Computed values

CaBi2Te4 [R-3m, #166] by DFT-HSE06 → calculated band gap Eg 1.42 eV
Cu2Ge [Pnma, #62] by DFT-r2SCAN → intraband plasma energy at the r2SCAN level 6.84 eV, electron momentum relaxation time at 300 K (Drude model) 7.0 fs, temperature coefficient of the phonon-limited resistivity at 300 K 0.347 % per K, maximum-to-minimum directional resistivity ratio 1.31, electrical resistivity due to phonon scattering at 300 K along the least resistive direction 12.82 μΩ-cm
BiSbTeSe2 [R3m, #160] by DFT-HSE06 → calculated lowest direct bandgap 0.62 eV [measured: BiSbTeSe2 (alloy, R-3m): band gap = 0.16 eV (300 K, onset of infrared transmittance)]
YCo3Ni2 [P6/mmm], (20-21) surface by DFT-r2SCAN → surface energy per unit area 2.06 J m⁻²
ScInTe3 [R3m, #160] by the Wannier-Mott model (on r2SCAN's masses and permittivity) (remark: by the Wannier-Mott model) → calculated exciton binding energy included in the optical gap 0.02 eV
BaIn4Te7 [Pmn21] by r2SCAN+rVV10 → net magnetic moment μ 0.00 μB/atom
Nd2Co2In [Cmmm] by DFT-r2SCAN (remark: 4f moments left out) → net magnetic moment μ 0.00 μB/atom
LuCoO3 perovskite [Pnma, #62] by DFT-r2SCAN → volume 9.9 A^3/atom [measured: volume = 10.01 Å³/atom (diffraction)]
ZrWTc2 [Fm-3m, #225] by DFT-r2SCAN → calculated density 12.10 g cm⁻³, energy above the convex hull of competing phases -39 meV per atom, atomization energy per atom 6.85 eV/atom, D(EF) 0.28 per eV per atom
Sc4SbTe3 [P63/mmc, #194], (10-12) surface by r2SCAN+rVV10 → workfunction 3.41 eV
ordered CdSnAs1.5P0.5 [C2, #5] by Boltzmann equation in the hybrid HSE06 (remark: k-mesh untested) → κ_lat anisotropy (most conductive over least conductive direction) at T = 300 K in HSE06 1.11, HSE06 lattice thermal conductivity along the least conductive direction at 300 K 9.09 W m-1 K-1, average lattice thermal conductivity at 300 K from the Boltzmann transport equation (HSE06) 9.69 W m-1 K-1
In2Te2S [Imm2, #44] by a photodiode's simulation (drift-diffusion, with HSE06's gap and AMSET on r2SCAN's bands) → photodiode 3 dB bandwidth 32.66 GHz, product of 3 dB bandwidth and QE 32.664 GHz, saturation current density J_sat 4671.1 A/cm², QE at 405 nm 100 %
ZnHfN2 [P3m1] by G₀W₀@r2SCAN (with r2SCAN's spin-orbit coupling added) → minimum vertical band gap from one-shot GW with spin-orbit coupling 3.66 eV, calculated difference between the direct and fundamental band gaps (G0W0+SOC) 0.34 eV
LaRhCd3 [P21/m] by DFT-r2SCAN → r2SCAN London penetration depth λL in the clean limit, including any SOC correction 75 nm, clean-limit coherence length (r2SCAN, with any SOC correction) 2501 nm, λ⟨ω²⟩ (r2SCAN, with any SOC correction) 42 meV², logarithmic average phonon frequency ω_log in r2SCAN, including any spin-orbit correction 8.2 meV
CeS2Br2 [C2/m, #12] by r2SCAN+rVV10 → calculated density 4.04 g cm⁻³, energy above the convex hull of competing phases 51 meV per atom, atomization energy per atom 4.22 eV/atom
Y3MoO6 [Ia-3, #206], temperature: 300 by Boltzmann equation in PET-OMat, on a structure that the potential relaxed and DFT didn't → mode-averaged relative phonon linewidth ⟨Γ/ω⟩ (MLFF + BTE, 300 K) 1.10 %, off-diagonal fraction κOD/κL at 300 K (phonon Boltzmann transport, MLFF) 5.00 %, 4-phonon scattering normalised by total scattering for heat-transporting modes at 300 K (phonon Boltzmann equation, MLFF) 2.0 %, phonon mean free path at which the normalized cumulative κL reaches 0.5 (BTE with an MLFF, T = 300 K) 146.4 nm
Ti3ZnO [Pm-3m], (211) surface by DFT-PBEsol → surface energy per unit area 2.03 J m⁻²
MnN [F-43m, #216] by DFT-r2SCAN → E_form -0.44 eV/atom
Nb2B [I4/mcm, #140] by DFT-r2SCAN → net magnetic moment μ 0.00 μB/atom
Zr3Fe2Si3 [Cmcm, #63] by DFT-r2SCAN → volume 16.0 A^3/atom
Sc6IrO12 [R-3, #148] by r2SCAN, with HSE06's ε∞ → low-frequency dielectric constant 24.3
TbFe4Si2 [Pnnm, #58] by DFT-r2SCAN → calculated density 7.30 g cm⁻³, energy above the convex hull of competing phases 30 meV per atom, D(EF) 0.43 per eV per atom
NbBr2Cl2 [Immm, #71] by r2SCAN+rVV10 → volume 26.7 A^3/atom
white P [P-1, #2] by DFT-HSE06 → calculated band gap Eg 3.77 eV [measured: band gap = 1.9 eV (fibrous red phosphorus)]